Relaxed structures from a DFT study of interstitial Co in BaTiO3 (P4mm)

They can include metastable forms and reference structures, such as a clean host or a free molecule. Learned potentials proposed many of the starting structures, and made any amorphous part.

A periodic cell (Ba12CoO36Ti12, charge +3, atomic moments summing to 1.9 μB), relaxed in r2SCAN with forces of up to 0.14 eV/Å left:
61
Lattice="-3.972 -7.944 -4.1134 3.972 -7.944 4.1134 -7.944 3.972 4.1134" pbc="T T T"
Ti -6.041 -5.885 -2.186
O -2.022 -11.881 -2.037
O -3.958 -9.762 -1.994
O -5.785 -7.945 -1.979
Co -3.966 -7.946 -2.02
O -2.149 -7.943 -1.972
O -3.97 -6.129 -1.968
O -7.91 -6.003 -2.025
O -2.034 -4.007 -2.029
Ba -3.967 -11.868 -0.016
Ba -7.905 -7.949 -0.033
Ba -0.045 -7.937 -0.022
Ba -7.954 -3.978 -0.044
Ba -3.975 -4.021 -0.015
O -1.97 -13.91 0.11
O -5.924 -9.9 0.118
O -9.933 -5.948 0.093
O -5.938 -2.013 0.125
O -1.967 -1.982 0.106
O -1.987 -9.929 0.177
O -5.955 -5.96 0.17
O -1.984 -5.954 0.172
Ba -3.954 -7.922 0.555
Ti -5.968 -9.934 1.946
Ti -9.852 -6.04 1.911
Ti -2.06 -2.062 1.933
Ti -5.96 -1.988 1.949
Ti -9.861 -1.913 1.925
O -5.926 -11.933 2.044
Ti -1.949 -9.947 2.004
O 1.936 -7.943 2.005
Ti -5.968 -5.906 2.002
Ti -1.925 -5.942 2.009
O -1.941 -11.957 2.124
O 0.013 -9.965 2.119
O -7.983 -5.915 2.106
O 0.021 -5.926 2.102
O -5.963 -3.951 2.131
O -1.926 -3.93 2.116
O -7.973 -2.012 2.084
O -3.939 -1.963 2.091
O -5.949 -0.009 2.082
O -3.956 -9.962 2.17
O -5.987 -7.943 2.168
O -1.927 -7.942 2.183
O -3.963 -5.908 2.179
Ba -3.974 -3.968 4.05
Ba -7.962 -7.969 4.057
Ba 0.024 -7.954 4.069
Ba -3.963 -7.941 4.117
Ba -7.952 0.02 4.052
O -5.991 -9.964 4.228
O -6.008 -5.971 4.196
O -1.938 -5.954 4.193
O -5.981 -1.952 4.177
Ti -6.02 -5.969 6.009
Ti -1.987 -6.002 6.014
Ti -5.997 -1.981 5.994
O -3.973 -6.01 6.122
O -3.99 -1.959 6.141
Ba -3.995 -3.992 7.716

A periodic cell (Ba12CoO36Ti12, charge +1), relaxed in r2SCAN:
61
Lattice="-3.972 -7.944 -4.1134 3.972 -7.944 4.1134 -7.944 3.972 4.1134" pbc="T T T"
Ti -6.004 -5.949 -2.179
Co -3.931 -7.93 -2.053
O -2.018 -11.894 -2.033
O -3.965 -9.856 -1.993
O -5.865 -7.943 -1.984
O -2.013 -7.947 -1.981
O -7.924 -5.997 -2.026
O -3.981 -6.01 -1.974
O -2.024 -3.993 -2.031
Ba -3.982 -11.887 -0.016
Ba -0.057 -7.94 -0.01
Ba -7.971 -3.987 -0.044
Ba -3.992 -4.006 -0.001
O -1.988 -13.91 0.097
O -5.947 -9.912 0.127
O -9.949 -5.954 0.082
O -5.955 -2.013 0.12
O -1.985 -1.986 0.088
O -2.001 -9.936 0.171
O -5.973 -5.96 0.171
O -1.998 -5.957 0.16
Ba -3.987 -7.932 0.45
Ti -9.954 -5.978 1.918
Ti -9.966 -1.995 1.931
Ti -2.037 -2.007 1.94
Ti -1.984 -9.963 2.004
Ti -5.994 -9.938 1.959
O 1.921 -7.946 2.016
Ti -6.034 -5.926 2.007
Ti -1.987 -5.938 2.008
Ti -6.015 -1.993 1.959
O -1.974 -11.95 2.125
O -0.004 -9.967 2.116
O -7.973 -5.943 2.107
O 0.007 -5.933 2.102
O -5.973 -3.959 2.134
O -1.953 -3.94 2.116
O -7.956 -1.99 2.082
O -3.941 -1.967 2.096
O -5.954 -0.005 2.084
O -3.973 -9.965 2.163
O -5.997 -7.95 2.165
O -1.952 -7.947 2.172
O -3.958 -5.917 2.173
Ba -7.988 -7.965 4.063
Ba -3.995 -7.955 4.11
Ba 0.003 -7.96 4.072
Ba -3.993 -3.965 4.061
Ba -7.982 0.008 4.054
Ba -3.969 -0.003 4.084
O -6.006 -9.965 4.212
O -6.016 -5.974 4.197
O -1.955 -5.959 4.195
O -5.993 -1.957 4.18
Ti -6.03 -6 6.028
Ti -1.996 -5.998 6.027
Ti -6.024 -1.969 6.015
O -3.976 -6.013 6.125
O -3.994 -1.963 6.149
O -1.965 -3.991 6.163
Ba -4.021 -3.998 7.776

A periodic cell (Ba12CoO36Ti12, charge +2, atomic moments summing to 1 μB), relaxed in r2SCAN with forces of up to 0.15 eV/Å left:
61
Lattice="-3.972 -7.944 -4.1134 3.972 -7.944 4.1134 -7.944 3.972 4.1134" pbc="T T T"
Ti -5.998 -5.904 -2.186
O -2.007 -11.889 -2.038
O -3.958 -9.856 -2.007
O -5.818 -7.945 -1.984
Co -3.964 -7.948 -2.038
O -2.11 -7.945 -1.981
O -7.906 -6 -2.026
O -3.966 -6.038 -1.976
O -2.018 -3.999 -2.032
Ba -3.963 -11.873 -0.015
Ba -0.05 -7.935 -0.028
Ba -7.954 -3.982 -0.039
Ba -3.972 -4.015 -0.01
O -1.969 -13.905 0.102
O -5.923 -9.903 0.128
O -9.931 -5.953 0.079
O -5.937 -2.013 0.124
O -1.969 -1.987 0.094
O -1.986 -9.931 0.183
O -5.957 -5.957 0.177
O -1.982 -5.952 0.179
Ba -3.954 -7.918 0.511
Ti -9.897 -6.019 1.905
Ti -2.021 -2.042 1.931
Ti -9.904 -1.935 1.921
O -5.922 -11.932 2.049
Ti -5.968 -9.93 1.954
Ti -1.959 -9.949 2.009
O 1.937 -7.942 2.012
Ti -5.984 -5.911 2.006
Ti -1.937 -5.939 2.015
Ti -5.963 -1.989 1.955
O -1.954 -11.95 2.127
O 0.015 -9.964 2.12
O -7.983 -5.922 2.107
O 0.022 -5.927 2.104
O -5.964 -3.953 2.134
O -1.942 -3.938 2.12
O -7.97 -2.006 2.082
O -3.936 -1.968 2.093
O -5.947 -0.008 2.084
O -3.957 -9.957 2.171
O -5.985 -7.946 2.168
O -1.93 -7.943 2.184
O -3.964 -5.912 2.181
Ba -7.968 -7.962 4.057
Ba 0.028 -7.956 4.079
Ba -3.967 -7.943 4.117
Ba -3.973 -3.964 4.052
Ba -7.958 0.014 4.051
Ba -3.934 -0.002 4.076
O -5.992 -9.959 4.216
O -6.008 -5.97 4.198
O -1.936 -5.954 4.195
O -5.98 -1.953 4.179
Ti -6.019 -5.973 6.017
Ti -1.975 -5.996 6.023
Ti -5.998 -1.973 6.002
O -3.966 -6.009 6.123
O -3.987 -1.96 6.142
Ba -3.996 -3.993 7.739

A periodic cell (Ba12CoO36Ti12, charge +2, atomic moments summing to 2.9 μB), relaxed in r2SCAN with forces of up to 0.14 eV/Å left:
61
Lattice="-3.972 -7.944 -4.1134 3.972 -7.944 4.1134 -7.944 3.972 4.1134" pbc="T T T"
Ti -6.001 -5.891 -2.186
O -1.991 -11.9 -2.036
O -3.96 -9.925 -2.01
Co -3.967 -7.953 -2.04
O -5.844 -7.949 -1.99
O -2.088 -7.941 -1.981
O -7.905 -5.989 -2.025
O -3.961 -5.974 -1.977
O -2.001 -3.985 -2.028
Ba -3.964 -11.874 -0.019
Ba -0.052 -7.936 -0.03
Ba -7.961 -3.977 -0.03
Ba -3.976 -4.017 -0.012
O -1.97 -13.904 0.102
O -5.925 -9.904 0.122
O -9.925 -5.955 0.083
O -5.939 -2.01 0.124
O -1.975 -1.989 0.098
O -1.986 -9.93 0.18
O -5.961 -5.959 0.172
O -1.979 -5.953 0.176
Ba -3.957 -7.919 0.514
Ti -9.895 -6.034 1.91
Ti -2.035 -2.065 1.933
Ti -9.897 -1.913 1.928
Ti -5.967 -9.928 1.95
Ti -1.962 -9.949 2.007
O 1.94 -7.942 2.015
Ti -5.989 -5.911 2.003
Ti -1.939 -5.943 2.014
Ti -5.966 -1.987 1.954
O -5.922 -11.929 2.051
O -1.968 -11.941 2.127
O 0.016 -9.965 2.119
O -7.983 -5.932 2.108
O 0.022 -5.925 2.102
O -5.97 -3.956 2.134
O -1.957 -3.95 2.121
O -7.966 -1.997 2.083
O -3.941 -1.976 2.095
O -5.941 -0.007 2.082
O -3.957 -9.954 2.168
O -5.986 -7.947 2.163
O -1.931 -7.943 2.181
O -3.967 -5.917 2.179
Ba -7.962 -7.968 4.065
Ba 0.03 -7.955 4.081
Ba -3.966 -7.939 4.115
Ba -3.977 -3.97 4.051
Ba -7.953 0.022 4.056
Ba -3.933 -0.003 4.07
O -5.983 -9.951 4.222
O -6.007 -5.967 4.199
O -1.935 -5.955 4.196
O -5.979 -1.957 4.179
Ti -6.019 -5.97 6.017
Ti -1.971 -5.995 6.023
Ti -5.997 -1.973 6.002
O -3.96 -6.002 6.123
O -3.982 -1.965 6.141
Ba -3.992 -3.99 7.739

A periodic cell (Ba12CoO36Ti12, charge +4, atomic moments summing to 2.9 μB), relaxed in r2SCAN with forces of up to 0.14 eV/Å left:
61
Lattice="-3.972 -7.944 -4.1134 3.972 -7.944 4.1134 -7.944 3.972 4.1134" pbc="T T T"
Ti -6.075 -5.856 -2.164
O -2.028 -11.886 -2.032
O -3.959 -9.718 -1.986
O -5.739 -7.945 -1.972
Co -3.965 -7.947 -2.008
O -2.191 -7.945 -1.971
O -3.968 -6.175 -1.963
O -7.914 -6.006 -2.02
O -2.04 -4.005 -2.025
Ba -3.971 -11.881 -0.008
Ba -0.033 -7.938 -0.02
Ba -7.959 -3.971 -0.045
Ba -3.976 -4.008 -0.012
O -1.964 -13.92 0.138
O -5.919 -9.898 0.097
O -5.947 -5.964 0.148
O -9.944 -5.942 0.117
O -5.938 -2.008 0.12
O -1.96 -1.973 0.132
O -1.991 -9.923 0.158
O -1.988 -5.96 0.153
Ba -3.957 -7.924 0.564
Ti -5.972 -9.935 1.937
Ti -9.816 -6.068 1.929
Ti -5.959 -1.98 1.941
Ti -9.829 -1.88 1.941
Ti -1.952 -9.938 1.994
O 1.934 -7.946 2.004
Ti -1.909 -5.955 1.999
Ti -5.943 -5.895 1.994
Ti -2.09 -2.093 1.952
O -1.935 -11.953 2.122
O 0.014 -9.963 2.113
O -7.98 -5.913 2.104
O 0.018 -5.928 2.097
O -5.965 -3.953 2.121
O -1.92 -3.934 2.111
O -7.973 -2.016 2.085
O -3.942 -1.959 2.092
O -5.951 -0.012 2.08
O -3.951 -9.968 2.164
O -5.991 -7.952 2.162
O -1.924 -7.94 2.174
O -3.97 -5.903 2.171
Ba -7.955 -7.97 4.056
Ba 0.021 -7.952 4.064
Ba -3.964 -7.936 4.106
Ba -3.978 -3.975 4.058
Ba -7.945 0.023 4.052
Ba -3.94 -0.006 4.087
O -5.997 -9.968 4.248
O -6.008 -5.971 4.192
O -1.942 -5.957 4.185
O -5.982 -1.956 4.177
Ti -6.027 -5.954 6.001
Ti -2.011 -6.001 6.004
Ti -5.991 -1.991 5.988
O -3.972 -6.013 6.122
O -3.992 -1.96 6.137
O -1.955 -3.988 6.153
Ba -3.993 -3.991 7.712

A periodic cell (Ba12CoO36Ti12, charge +5), relaxed in r2SCAN with forces of up to 0.14 eV/Å left:
61
Lattice="-3.972 -7.944 -4.1134 3.972 -7.944 4.1134 -7.944 3.972 4.1134" pbc="T T T"
Ti -6.075 -5.874 -2.113
O -2.016 -11.917 -2.023
O -3.952 -9.727 -1.966
O -5.738 -7.963 -1.955
Co -3.961 -7.96 -2.016
O -2.184 -7.955 -1.975
O -3.966 -6.193 -1.967
O -7.922 -6.013 -2.008
O -2.029 -4.009 -2.021
Ba -3.959 -11.919 -0.006
Ba -0.025 -7.955 -0.025
Ba -7.964 -3.987 -0.033
Ba -3.964 -4.007 -0.006
O -5.916 -9.913 0.083
O -1.995 -9.939 0.137
O -5.941 -5.989 0.124
O -1.99 -5.976 0.131
O -5.935 -2.019 0.113
O -1.948 -13.955 0.176
O -9.964 -5.943 0.152
O -1.944 -1.971 0.16
Ba -3.951 -7.943 0.557
Ti -5.98 -9.952 1.94
Ti -5.952 -1.987 1.94
Ti -1.957 -9.957 2.006
Ti -9.811 -6.088 1.98
Ti -1.892 -5.978 2.003
Ti -5.929 -5.906 2.01
Ti -2.088 -2.108 1.987
Ti -9.818 -1.893 1.984
O -1.936 -11.957 2.129
O 0.017 -9.974 2.098
O -7.968 -5.943 2.101
O 0.019 -5.95 2.09
O -5.967 -3.979 2.102
O -1.923 -3.96 2.116
O -7.963 -2.023 2.089
O -3.946 -1.979 2.099
O -5.947 -0.021 2.078
O -3.942 -9.985 2.161
O -5.992 -7.984 2.159
O -1.918 -7.953 2.167
O -3.985 -5.924 2.164
Ba -7.953 -7.996 4.07
Ba -3.963 -7.957 4.106
Ba 0.034 -7.969 4.068
Ba -3.978 -3.997 4.051
Ba -7.94 0.019 4.062
Ba -3.956 -0.016 4.091
O -6.005 -5.991 4.175
O -1.939 -5.977 4.174
O -5.977 -1.973 4.17
O -6.005 -9.993 4.265
Ti -6.026 -5.97 5.99
Ti -2.013 -6.015 5.995
Ti -5.981 -2.009 5.974
O -3.963 -6.02 6.114
O -6 -3.991 6.112
O -1.952 -3.993 6.143
O -3.981 -1.982 6.13
Ba -3.994 -4.011 7.728

A periodic cell (Ba12CoO36Ti12, charge +5, atomic moments summing to 2 μB), relaxed in r2SCAN with forces of up to 0.14 eV/Å left:
61
Lattice="-3.972 -7.944 -4.1134 3.972 -7.944 4.1134 -7.944 3.972 4.1134" pbc="T T T"
Ti -6.072 -5.882 -2.168
O -3.958 -9.733 -1.983
O -5.738 -7.961 -1.963
Co -3.96 -7.963 -2.005
O -2.188 -7.962 -1.979
O -3.963 -6.193 -1.96
O -7.909 -6.02 -2.017
O -2.036 -4.019 -2.036
Ba -3.96 -11.892 -0.009
Ba -0.041 -7.957 -0.017
Ba -7.967 -3.99 -0.039
Ba -3.957 -4.031 -0.01
O -1.963 -13.931 0.137
O -5.914 -9.91 0.113
O -9.94 -5.965 0.101
O -5.934 -2.028 0.134
O -1.96 -1.991 0.131
O -1.988 -9.942 0.175
O -5.945 -5.977 0.164
O -1.984 -5.98 0.169
Ba -3.938 -7.942 0.575
Ti -5.973 -9.957 1.95
Ti -9.814 -6.086 1.92
Ti -2.086 -2.102 1.949
Ti -9.828 -1.896 1.935
Ti -1.95 -9.973 2.006
Ti -1.892 -5.958 2.012
Ti -5.936 -5.916 2.021
Ti -5.956 -1.983 1.969
O -1.926 -11.97 2.14
O 0.022 -9.979 2.118
O -7.984 -5.93 2.102
O 0.022 -5.947 2.098
O -5.966 -3.968 2.111
O -1.916 -3.95 2.124
O 1.946 -3.964 2.068
O -7.972 -2.031 2.085
O -3.939 -1.978 2.097
O -5.943 -0.034 2.074
O -3.946 -9.983 2.175
O -5.992 -7.964 2.155
O -1.915 -7.96 2.199
O -3.981 -5.922 2.181
Ba -7.962 -7.987 4.057
Ba -3.971 -7.95 4.115
Ba 0.039 -7.965 4.07
Ba -3.968 -3.992 4.062
Ba -7.951 0.011 4.056
Ba -3.932 -0.021 4.088
O -5.994 -9.978 4.235
O -6.008 -5.981 4.182
O -1.937 -5.979 4.19
O -5.977 -1.976 4.161
Ti -6.031 -5.972 6.003
Ti -2.012 -6.004 6.018
Ti -5.982 -2.002 5.983
O -3.961 -6.026 6.122
O -6.005 -3.988 6.105
O -1.952 -4.007 6.147
O -3.989 -1.979 6.134
Ba -4.001 -4.006 7.721

A periodic cell (Ba12CoO36Ti12, charge +4, net moment 3 μB), relaxed in HSE06 with forces of up to 0.11 eV/Å left:
61
Lattice="-3.972 -7.944 -4.1134 3.972 -7.944 4.1134 -7.944 3.972 4.1134" pbc="T T T"
Ti -6.081 -5.85 -2.197
O -2.029 -11.88 -2.032
O -3.959 -9.703 -1.982
O -5.723 -7.945 -1.97
Co -3.963 -7.946 -2.006
O -2.204 -7.944 -1.963
O -3.965 -6.189 -1.955
O -7.902 -6.009 -2.019
O -2.041 -4.013 -2.024
Ba -7.956 -3.967 -0.07
Ba -3.978 -11.875 -0.016
Ba -0.033 -7.938 -0.03
Ba -3.978 -4.012 -0.02
O -1.969 -13.911 0.147
O -5.923 -9.898 0.133
O -9.934 -5.949 0.129
O -5.936 -2.012 0.148
O -1.966 -1.981 0.145
O -1.987 -9.928 0.193
O -5.952 -5.959 0.187
O -1.983 -5.956 0.194
Ba -3.959 -7.919 0.591
Ti -5.98 -9.936 1.92
Ti -9.81 -6.076 1.9
Ti -2.098 -2.103 1.922
Ti -5.961 -1.978 1.919
Ti -9.821 -1.871 1.911
Ti -1.951 -9.944 1.974
O 1.94 -7.947 2.009
Ti -1.895 -5.954 1.984
Ti -5.947 -5.879 1.978
O -1.931 -11.96 2.125
O 0.017 -9.961 2.122
O -7.991 -5.909 2.11
O 0.019 -5.929 2.103
O -5.965 -3.951 2.132
O -1.916 -3.926 2.119
O -7.977 -2.019 2.088
O -3.934 -1.956 2.098
O -5.951 -0.015 2.079
O -3.944 -9.96 2.162
O -5.987 -7.958 2.158
O -1.93 -7.938 2.172
O -3.98 -5.911 2.175
Ba -7.95 -7.969 4.032
Ba 0.012 -7.95 4.046
Ba -3.978 -3.979 4.036
Ba -7.943 0.022 4.03
Ba -3.965 -7.931 4.1
Ba -3.935 -0.007 4.076
O -6.017 -5.972 4.22
O -1.94 -5.958 4.21
O -5.984 -1.953 4.206
O -5.991 -9.964 4.263
Ti -6.042 -5.955 5.984
Ti -2.016 -6.006 5.984
Ti -5.995 -1.991 5.972
O -3.964 -6.006 6.126
O -3.994 -1.969 6.145
O -1.959 -3.991 6.162
Ba -3.993 -3.995 7.691

A periodic cell (Ba12CoO36Ti12, charge +3, net moment 2 μB), relaxed in HSE06 with forces of up to 0.11 eV/Å left:
61
Lattice="-3.972 -7.944 -4.1134 3.972 -7.944 4.1134 -7.944 3.972 4.1134" pbc="T T T"
Ti -6.046 -5.882 -2.218
O -2.023 -11.874 -2.038
O -3.956 -9.752 -1.997
O -5.773 -7.945 -1.983
Co -3.963 -7.946 -2.017
O -2.156 -7.943 -1.974
O -3.967 -6.139 -1.965
O -7.898 -6.007 -2.023
O -2.035 -4.015 -2.031
Ba -7.952 -3.975 -0.068
Ba -3.972 -11.86 -0.026
Ba -0.05 -7.935 -0.032
Ba -3.976 -4.028 -0.024
O -1.976 -13.899 0.121
O -9.921 -5.957 0.102
O -1.974 -1.993 0.12
O -5.923 -9.9 0.157
O -1.984 -9.933 0.214
O -5.958 -5.955 0.212
O -1.98 -5.95 0.213
O -5.936 -2.019 0.151
Ba -3.956 -7.917 0.579
Ti -5.976 -9.936 1.936
Ti -9.847 -6.045 1.878
Ti -2.066 -2.069 1.903
Ti -5.962 -1.99 1.927
Ti -9.857 -1.909 1.891
Ti -1.949 -9.953 1.988
O 1.94 -7.945 2.011
Ti -5.973 -5.894 1.992
Ti -1.915 -5.938 1.998
O -1.937 -11.965 2.129
O -5.929 -11.934 2.056
O 0.017 -9.964 2.128
O -7.991 -5.91 2.113
O 0.023 -5.927 2.108
O -5.963 -3.948 2.145
O -1.921 -3.922 2.125
O -7.978 -2.014 2.083
O -3.93 -1.96 2.098
O -5.95 -0.011 2.078
O -3.948 -9.958 2.171
O -5.984 -7.945 2.168
O -1.931 -7.94 2.184
O -3.965 -5.911 2.187
Ba -7.961 -7.965 4.033
Ba -3.974 -3.971 4.036
Ba -7.951 0.017 4.029
Ba 0.017 -7.953 4.051
Ba -3.964 -7.933 4.108
Ba -3.925 -0.009 4.067
O -5.986 -9.957 4.238
O -6.019 -5.973 4.222
O -1.933 -5.954 4.218
O -5.985 -1.949 4.204
Ti -6.037 -5.97 5.992
Ti -1.992 -6.007 5.995
Ti -6.004 -1.98 5.977
O -3.966 -6.006 6.127
O -3.991 -1.966 6.151
Ba -3.998 -3.998 7.696

A periodic cell (Ba12CoO36Ti12, charge +2, net moment 1 μB), relaxed in HSE06 with forces of up to 0.14 eV/Å left:
61
Lattice="-3.972 -7.944 -4.1134 3.972 -7.944 4.1134 -7.944 3.972 4.1134" pbc="T T T"
Ti -6.001 -5.905 -2.21
O -2.006 -11.886 -2.039
O -3.954 -9.85 -2.003
O -5.81 -7.945 -1.981
Co -3.962 -7.947 -2.031
O -2.114 -7.945 -1.979
O -7.899 -5.998 -2.022
O -3.964 -6.043 -1.971
O -2.016 -4.002 -2.033
Ba -7.958 -3.98 -0.058
Ba -3.96 -11.865 -0.027
Ba -0.058 -7.932 -0.041
Ba -3.969 -4.022 -0.022
O -1.973 -13.899 0.125
O -9.924 -5.959 0.103
O -5.937 -2.014 0.149
O -1.973 -1.992 0.119
O -5.922 -9.903 0.159
O -1.983 -9.932 0.213
O -5.959 -5.955 0.208
O -1.979 -5.951 0.209
Ba -3.953 -7.916 0.517
Ti -5.973 -9.931 1.937
Ti -9.899 -6.022 1.883
Ti -5.967 -1.99 1.933
Ti -2.025 -2.044 1.908
Ti -9.908 -1.936 1.897
Ti -1.96 -9.954 1.989
O 1.943 -7.943 2.016
Ti -5.993 -5.907 1.989
Ti -1.936 -5.935 1.995
O -1.952 -11.953 2.135
O -5.927 -11.932 2.057
O 0.018 -9.963 2.126
O -7.984 -5.921 2.114
O 0.024 -5.927 2.11
O -5.964 -3.953 2.142
O -1.94 -3.933 2.13
O -7.971 -2.005 2.082
O -3.93 -1.968 2.1
O -5.946 -0.008 2.081
O -3.953 -9.949 2.172
O -5.979 -7.946 2.166
O -1.936 -7.942 2.184
O -3.962 -5.92 2.186
Ba -7.972 -7.966 4.036
Ba -3.977 -3.965 4.036
Ba -7.959 0.016 4.03
Ba 0.029 -7.955 4.06
Ba -3.968 -7.94 4.107
Ba -3.931 -0.004 4.059
O -5.987 -9.953 4.237
O -6.014 -5.972 4.223
O -1.933 -5.956 4.219
O -5.984 -1.952 4.204
Ti -6.026 -5.976 5.998
Ti -1.975 -5.998 6.001
Ti -6.003 -1.974 5.982
O -3.961 -6.003 6.127
O -3.984 -1.967 6.151
Ba -3.999 -3.995 7.723

A periodic cell (Ba12CoO36Ti12, charge +1), relaxed in HSE06 with forces of up to 0.10 eV/Å left:
61
Lattice="-3.972 -7.944 -4.1134 3.972 -7.944 4.1134 -7.944 3.972 4.1134" pbc="T T T"
Ti -6.007 -5.953 -2.203
Co -3.939 -7.935 -2.056
O -2.012 -11.891 -2.03
O -3.958 -9.878 -1.995
O -5.89 -7.944 -1.984
O -2.004 -7.943 -1.985
O -7.919 -5.992 -2.019
O -3.972 -5.996 -1.977
O -2.017 -3.994 -2.029
Ba -7.972 -3.984 -0.064
Ba -0.061 -7.936 -0.022
Ba -3.99 -4.01 -0.014
O -1.992 -13.902 0.123
O -9.94 -5.959 0.109
O -5.956 -2.013 0.144
O -1.991 -1.995 0.116
O -5.946 -9.913 0.157
O -1.997 -9.939 0.198
O -5.975 -5.956 0.202
O -1.992 -5.952 0.19
Ba -3.986 -7.928 0.438
Ti -6.001 -9.941 1.939
Ti -9.96 -5.98 1.894
Ti -9.971 -1.995 1.906
Ti -6.019 -1.995 1.937
Ti -2.04 -2.007 1.917
Ti -1.988 -9.968 1.981
O 1.929 -7.944 2.026
Ti -6.043 -5.925 1.987
Ti -1.989 -5.936 1.986
O -1.975 -11.952 2.132
O -5.946 -11.934 2.068
O 0 -9.966 2.122
O -7.971 -5.942 2.117
O 0.014 -5.932 2.107
O -5.973 -3.96 2.143
O -1.957 -3.939 2.129
O -7.954 -1.987 2.085
O -3.934 -1.974 2.105
O -5.954 -0.003 2.085
O -3.969 -9.951 2.159
O -5.984 -7.951 2.16
O -1.961 -7.947 2.165
O -3.952 -5.928 2.173
Ba -7.99 -7.966 4.04
Ba -3.996 -3.967 4.048
Ba -7.985 0.01 4.037
Ba -3.994 -7.951 4.097
Ba -0.001 -7.96 4.053
Ba -0.009 -3.938 4.086
Ba -3.968 -0.005 4.068
O -5.998 -9.956 4.238
O -6.019 -5.978 4.221
O -1.952 -5.962 4.219
O -5.996 -1.955 4.207
Ti -6.037 -6 6.007
Ti -1.999 -5.999 6.005
Ti -6.029 -1.97 5.995
O -3.97 -6.007 6.136
O -3.989 -1.971 6.164
Ba -4.023 -3.999 7.787

A periodic cell (Ba12CoO36Ti12, charge +5), relaxed in HSE06 with forces of up to 0.13 eV/Å left:
61
Lattice="-3.972 -7.944 -4.1134 3.972 -7.944 4.1134 -7.944 3.972 4.1134" pbc="T T T"
Ti -6.098 -5.848 -2.124
O -2.016 -11.916 -2.013
O -3.955 -9.686 -1.962
O -5.691 -7.962 -1.951
Co -3.958 -7.959 -2.001
O -2.225 -7.954 -1.953
O -7.915 -6.009 -2.001
O -2.025 -4.014 -2.01
O -3.964 -6.232 -1.944
Ba -7.972 -3.968 -0.057
Ba -3.969 -3.998 -0.014
O -5.916 -9.912 0.085
O -5.943 -5.984 0.141
O -5.935 -2.016 0.142
O -1.944 -13.963 0.215
O -1.991 -9.94 0.158
O -1.984 -5.977 0.159
O -9.967 -5.942 0.192
O -1.939 -1.967 0.203
Ba -3.96 -7.935 0.591
Ti -5.985 -9.948 1.894
Ti -5.954 -1.972 1.912
Ti -1.958 -9.957 1.962
Ti -9.786 -6.112 1.968
Ti -1.87 -5.985 1.971
Ti -5.923 -5.878 1.967
Ti -2.111 -2.137 1.983
Ti -9.794 -1.866 1.975
O -1.933 -11.959 2.13
O -3.934 -9.98 2.146
O 0.021 -9.972 2.105
O -5.986 -8.01 2.147
O 0.015 -5.953 2.093
O -7.977 -5.943 2.111
O -5.967 -3.984 2.105
O -1.924 -3.958 2.117
O -7.964 -2.02 2.099
O -3.943 -1.984 2.107
O -5.949 -0.025 2.08
O -1.925 -7.95 2.156
O -4.005 -5.93 2.159
Ba -7.934 -8.007 4.043
Ba 0.025 -7.969 4.047
Ba -3.986 -4.012 4.035
Ba -7.927 0.028 4.044
Ba -3.965 -7.952 4.085
Ba -7.955 -3.985 4.081
Ba 0.002 -3.976 4.107
Ba -3.956 -0.015 4.087
O -6.013 -5.995 4.199
O -1.942 -5.983 4.191
O -5.982 -1.971 4.201
O -6.005 -9.998 4.316
Ti -6.04 -5.965 5.964
Ti -2.025 -6.016 5.964
Ti -5.976 -2.018 5.957
O -3.954 -6.018 6.115
O -5.997 -3.993 6.113
O -1.959 -3.997 6.143
O -3.984 -1.996 6.13
Ba -3.986 -4.013 7.703

A periodic cell (Ba12CoO36Ti12, charge +5, net moment 4 μB), relaxed in HSE06:
61
Lattice="-3.972 -7.944 -4.1134 3.972 -7.944 4.1134 -7.944 3.972 4.1134" pbc="T T T"
Ti -6.079 -5.866 -2.183
O -2.021 -11.904 -2.03
O -3.951 -9.726 -1.993
O -5.713 -7.967 -1.963
Co -3.953 -7.972 -2.001
O -2.197 -7.971 -1.953
O -7.9 -6.027 -2.024
O -2.036 -4.024 -2.031
O -3.959 -6.215 -1.948
Ba -7.95 -3.982 -0.067
Ba -0.032 -11.959 -0.023
Ba -3.941 -11.903 -0.038
Ba -0.045 -7.945 -0.023
Ba -3.959 -4.025 -0.038
O -5.901 -9.945 0.121
O -9.917 -5.973 0.124
O -5.94 -2.017 0.149
O -1.963 -2.001 0.144
O -1.959 -13.924 0.157
O -1.995 -9.933 0.216
O -5.96 -5.962 0.191
O -1.997 -5.982 0.216
Ba -3.964 -7.921 0.587
Ti -5.932 -10.096 1.899
Ti -9.802 -6.097 1.892
Ti -2.09 -2.125 1.923
Ti -5.953 -1.953 1.914
Ti -9.819 -1.895 1.912
O -7.899 -9.877 2.039
Ti -1.937 -9.944 1.986
Ti -1.863 -5.979 1.996
Ti -5.954 -5.776 1.98
O -1.938 -11.966 2.127
O 0.015 -9.964 2.122
O -7.979 -5.954 2.119
O 0.024 -5.95 2.094
O -1.935 -3.958 2.118
O -5.974 -3.947 2.128
O -7.969 -2.023 2.096
O -3.934 -1.976 2.091
O -5.947 -0.031 2.075
O -3.989 -9.95 2.175
O -6.03 -8.007 2.197
O -1.943 -7.951 2.188
O -4.062 -5.966 2.207
Ba 0.04 -7.963 4.048
Ba -3.98 -3.999 4.033
Ba -7.95 0.012 4.036
Ba -3.927 -0.027 4.047
Ba -3.955 -7.944 4.134
O -6.027 -5.983 4.221
O -1.939 -5.978 4.208
O -5.966 -1.959 4.212
O -5.979 -9.993 4.273
Ti -6.039 -5.969 5.982
Ti -2.012 -6.044 5.982
Ti -5.982 -1.991 5.969
O -3.945 -6.019 6.126
O -5.979 -3.972 6.114
O -1.953 -4.02 6.153
Ba -4.002 -4.007 7.705
